First-principles data

## VNi4O5 (I4/m, tetragonal)
r2SCAN+U results
ΔHf: -1.38 eV/atom

## FeB-type ZrGe, (211)-oriented surface
r²SCAN results
workfunction: 3.78 eV

## GeO2 (Pbca, orthorhombic), temperature: 300
r²SCAN results
c-axis lattice thermal conductivity at 300 K from the Boltzmann transport equation with r2SCAN: 22.59 W/m·K
experiment: GeO2 (P42/mnm): thermal conductivity 52.9 W/(m K) (film, 1100 nm, along c, 300 K, time-domain thermoreflectance)

## Nb6C5N (C2/m, monoclinic)
r2SCAN with the coupling to phonons results
electronic heat capacity coefficient γel (r2SCAN functional): 20.75 mJ/(mol K²)

## Ba3LaIr (P4/mmm)
r²SCAN results
bandwidth of hyperbolic dispersion: 0.00 eV
C*: 6
CIELAB lightness: 74
red–green coordinate a*: 6
b* component in CIE L*a*b* color space: -2
smallest principal value of ħω_p: 1.79 eV

## RhFeMgO4 (Imma, orthorhombic)
r2SCAN+U results
volume per atom: 10.7 Å^3/atom

## RhVO4 (P2/c), no spin
r2SCAN+U results
mass per unit volume: 6.10 g/cc
density of states at the Fermi level: 0.06 per eV per atom

## Ni2FeMnB4 (Pmm2, orthorhombic)
r²SCAN results
remark: the magnetic order is undecided
site magnetic moment (max.): 2.09 μ_B
μ0M: 0.00 T
absolute spin polarisation at the Fermi level: 0.00 %
energy of the lowest non-ferromagnetic order relative to the ferromagnetic state: -11.7 meV per magnetic atom

## Au5Re2Ta3 (P4/mmm, tetragonal)
r²SCAN results
mass per unit volume: 18.49 g/cc
energy above the convex hull of competing phases: 68 meV per atom
atomization energy per atom: 5.77 eV/atom
density of states at the Fermi level: 0.44 per eV per atom

## NbYO4 (P2/c, monoclinic)
r²SCAN results
modulus of rigidity (G): 70 GPa
Young's modulus of elasticity: 183 GPa

## WB2 (R-3m, rhombohedral), (10-14)-oriented surface
r²SCAN results
workfunction: 4.93 eV

## Mo2Ga3S7 (P-6, hexagonal)
r2SCAN+rVV10 results
ΔHf: -0.87 eV/atom

## Hf3NiS6 (R-3, rhombohedral)
r²SCAN results
mass per unit volume: 6.81 g/cc
energy above the convex hull of competing phases: 81 meV per atom
density of states at the Fermi level: 0.21 per eV per atom

## Ir3Ba2O9 (I23, cubic)
r²SCAN results
volume per atom: 15.1 Å^3/atom

## Be3AgCu5Co (P4mm, tetragonal)
r²SCAN results
ΔHf: -0.06 eV/atom

## Ge2B2O7 (P-1, triclinic)
r²SCAN results
net magnetization: 0.00 Bohr magnetons per atom